Calculated properties

Task: estimate the PW91 result for Rb2WCl6 in Fm-3m.
Answer: volume 29.5 Å³ per atom
When Rb2WCl6 (Fm-3m) is measured, the volume is 27.42 Å³/atom (293 K, diffraction).